- YCu2O4 in C2/c: r2SCAN formation energy from the elements -1.91 eV atom⁻¹
- La3EuO4Se2 in P3m1: r2SCAN V/N 20.3 Å3/atom
- WCo3B2 in P6/mmm: PBE bulk elastic modulus 300 GPa
- ThSbAs in #129: PBE mass per unit volume 8.89 g/cm3, E_hull (compound itself excluded from the hull) -14 meV/atom, energy of cohesion 4.97 eV atom⁻¹, density of states at the Fermi energy 0.36 per eV per atom
- Ir3SbS4 in #5: r2SCAN+rVV10 net magnetic moment μ 0.00 Bohr magnetons per atom
- Ru4Pr8I3 in #166: r2SCAN V/N 33.0 Å3/atom
- Fe5F14 in Cmmm: r2SCAN+U calculated smallest direct gap 1.71 eV
- CeGa in Cmcm: PBE net magnetic moment μ 0.53 Bohr magnetons per atom
- TbB4 in P4/mbm, no spin: PBE bulk elastic modulus 180 GPa; vs lab value: TbB4 (P4/mbm): bulk modulus 176.1 GPa (powder, 295 K, diamond-cell XRD to 10 GPa)
- MnBe2K2S4 in #15: r2SCAN net magnetic moment μ 0.00 Bohr magnetons per atom
- Li3ScBr6 in C2: r2SCAN ion-clamped dielectric constant (r²SCAN) 3.51
- BiBaK in #216: r2SCAN V/N 48.9 Å3/atom
- Sc6PdI10 in #2: r2SCAN+rVV10 formation energy from the elements -1.25 eV atom⁻¹
- Mg2LiKH6 in #162: HSE06 net magnetic moment μ 0.00 Bohr magnetons per atom
- Co2Na3O5 in #2: r2SCAN+U calculated smallest direct gap 1.05 eV
- NaCr2O4 in Pnma: r2SCAN largest site-resolved magnetic moment 2.12 μB, μ0M 0.86 T, abs((N_↑ − N_↓)/(N_↑ + N_↓)) at EF 100 %, FM stabilisation energy against the most favourable competing order 12 meV per magnetic atom
- SbBO3 in Pna21, compare: mixture: PBE against the same mixture PBE energy relative to the mixture of competing phases 36 meV/atom
- LaMnSnO in P4/nmm: r2SCAN net magnetic moment μ 0.00 Bohr magnetons per atom
- table salt in #160: LDA V/N 31.6 Å3/atom; vs lab value: NaCl (Fm-3m): volume 21.99 Å³/atom (293 K, diffraction)
- Mg2Sr2KP3 in #166: r2SCAN+rVV10 V/N 26.8 Å3/atom
- PbCs2As2 in #72: r2SCAN+rVV10 formation energy from the elements -0.45 eV atom⁻¹
- CrB3O6 in #72: PBE net magnetic moment μ 0.00 Bohr magnetons per atom
- mu-Co7Ta6: PBE net magnetic moment μ 0.00 Bohr magnetons per atom
- Eu4O3Br2 in P-3m1: PBE V/N 22.3 Å3/atom
- STO in #148: r2SCANh V/N 13.1 Å3/atom; vs lab value: SrTiO3 (Pm-3m): volume 11.91 Å³/atom (diffraction)
- MnBaO2 in #92: r2SCAN max. AM spin splitting 0.08 eV, average altermagnetic spin splitting 0.011 eV, energy of the lowest non-altermagnetic order relative to the lowest altermagnetic order 3.4 meV per magnetic atom
- Ni3V2Si in #166, double counting: fixed, kelvin: 600: PBEsol+DMFT at 600 K with a fixed double counting relative DMFT spectral weight of the magnetic ions at the poorer gap edge (taken as 0 for no gap or a gap set by a wide band) 0.0 %
- SiB2O5 in #82: r2SCAN formation energy from the elements -2.66 eV atom⁻¹
- Th2CrN3 in #71: r2SCAN V/N 14.6 Å3/atom
- CsAg2NbS4 in I-42m: r2SCAN+rVV10 mass per unit volume 4.56 g/cm3, energy of cohesion 4.10 eV atom⁻¹
- MnMgY2O6 in #14: PBE shear modulus μ 89 GPa, modulus of elasticity 227 GPa
- SrCoF5 in C2/c: r2SCAN+U largest site-resolved magnetic moment 3.10 μB, μ0M 0.00 T, FM stabilisation energy against the most favourable competing order -34.8 meV per magnetic atom